Simulation summary

GdGaO3 (gadolinium gallium oxide) in #161; DFT (PBE); lowest optical phonon at the zone centre (negative if imaginary): 108.6 cm⁻¹
Mg2SnGeO6 in #146; revPBE+D3(BJ); elastic constant C13: 70.10 GPa; elastic constant C33: 244.4 GPa; elastic constant C44: 75.91 GPa; Poisson's ratio (Hill average): 0.256; longitudinal speed of sound in a polycrystal: 7.195 km/s; transverse speed of sound in a polycrystal: 4.120 km/s
InGaTe2 (indium gallium telluride) in #23, under biaxial strain of +2% in the (100) plane, other dimensions fixed; WC; theoretical band gap: 0.00 eV
HfTiO4 in P21/m; DFT (PBE); lowest optical phonon at the zone centre (negative if imaginary): 53.06 cm⁻¹; mean electronic relative permittivity: 5.209; long-wavelength refractive index (mean over directions): 2.282; vs experiment: HfTiO4 (orthorhombic, Pbcn): refractive index = 2.2 (film, at 550 nm, annealed, XPS Hf:Ti 0.38:0.62)
intermetallic CoAuCu in #156; optB88-vdW; magnetic moment: 0.00 μB per atom
Cd3PAs in Cmme; PET-OMat-S (machine-learned potential); bulk modulus: 48 GPa
intermetallic Y3ScCu4 in #229; DFT (PBE); density of states within about 0.2 eV of the Fermi level: 0.664 states/eV per atom
TaTiSi2 (tantalum titanium silicide) in #26; PET-OMat-S (machine-learned potential); shear modulus (Hill average): 98.33 GPa; Young's modulus (Hill average): 248.2 GPa
AlN in P63/mmc; DFT (r2SCAN); theoretical band gap: 2.32 eV; vs experiment: AlN (P63mc): band gap = 6.28 eV
intermetallic Mg3PdCo8 in #115; DFT (PBEsol); density of states within about 0.4 eV of the Fermi level: 1.206 states/eV per atom; spin polarisation near the Fermi level: -59.94 %; largest spin moment on one atom: 1.545 μB
SnGe3Si2N8 in #6, +1% (010) biaxial strain; HSE06@PBE; theoretical smallest direct gap: 3.129 eV
HfZrSi3 (hafnium zirconium silicide) in #9, -3.6% (001) biaxial strain; PET-OMat-S (machine-learned potential); energy relative to the unstrained cell: 22.97 meV/atom; mean in-plane stress, positive in tension: -5.997 GPa
Cs2RbMn2F7 (cesium rubidium manganese fluoride) in #139; DFT (r2SCAN); largest spin moment on one atom: 4.600 μB
Pb2ZrTiO6 (lead zirconium titanium oxide) in #99; DFT (PBE); hole mass (harmonic mean over directions): 0.579 m_e
PbGe2C in #187; PET-OMAD-S (machine-learned potential); shear modulus (Hill average): 37.56 GPa; Young's modulus (Hill average): 95.11 GPa; elastic constant C11: 124.2 GPa; elastic constant C12: 44.33 GPa; elastic constant C13: 30.89 GPa; elastic constant C33: 149.7 GPa
PbSiGe2 in P-4m2; optB86b-vdW; volume: 26.9 Å³ per atom
Pb2OS in #166; DFT (LDA); volume: 20.4 Å³ per atom
AlB2-type ScB2; DFT (r2SCAN); lowest optical phonon at the zone centre (negative if imaginary): 418.8 cm⁻¹
FeS in P4/nmm; rev-vdW-DF2; resistivity times mean free path, ρλ (in the basal plane): 13.25 10⁻¹⁶ Ω m²; resistivity times mean free path, ρλ (along c): 181.8 10⁻¹⁶ Ω m²
Ga3Al2PSb4 in #44; DFT (PBEsol) (remark: doubtful: the gap is so narrow that the bands may be inverted); electron effective mass: 0.04 electron masses
SnSiGe2 in #25; DFT (r2SCAN); volume: 24.9 Å³ per atom
AgZn2InSe4 in I-42m; DFT (PBE); theoretical smallest direct gap: 0.497 eV
LiNd2AgP4 (lithium neodymium silver phosphide) in #115, in the LiNd2AgAs4 lattice; DFT (PBE); largest spin moment on one atom: 2.915 μB
BaMnSb2 (barium manganese antimonide) in #139; PBE+U; theoretical band gap: 0.00 eV
TaTiWC3 (tantalum titanium tungsten carbide) in #44; DFT (PBE); density: 11.71 g/cm³; mean distance to the nearest neighbour: 2.182 Å; lattice constant a: 3.108 Å; lattice constant b: 4.387 Å; lattice constant c: 9.330 Å; mean distance from the Ti site to its 6 nearest neighbours: 2.185 Å
Ti2CS2 in #139; r2SCAN+rVV10; density of states within about 0.2 eV of the Fermi level: 0.238 states/eV per atom
η-carbide Nb3Cr3C; DFT (PBE); largest spin moment on one atom: 0.000 μB
zincblende CdTe in #216, -1.2% uniaxial strain parallel to [111]; PET-OMAD-S (machine-learned potential); volume: 34.1 Å³ per atom; vs experiment: unstrained CdTe (F-43m): volume = 34.01 Å³/atom (diffraction)
Ga7AlN8 (gallium aluminum nitride) in #156, +2% (0001) biaxial strain; DFT (PBEsol); volume: 11.6 Å³ per atom
intermetallic Ti2WAl5 in #25, +2% (001) biaxial strain; EAM (force field); volume: 17.4 Å³ per atom
In3GaAs4 in P-43m, +0.8% uniaxial strain along [111]; DFT (PBE); lattice constant a: 6.088 Å; density: 5.254 g/cm³; mean distance to the nearest neighbour: 2.583 Å; shortest distance from In to its first shell of neighbours: 2.671 Å; longest distance from In to its first shell of neighbours: 2.678 Å; mean transverse strain: -0.177 %
InGa3Se3S in #156, P = 6 GPa; HSE06@PBE; theoretical band gap: 1.31 eV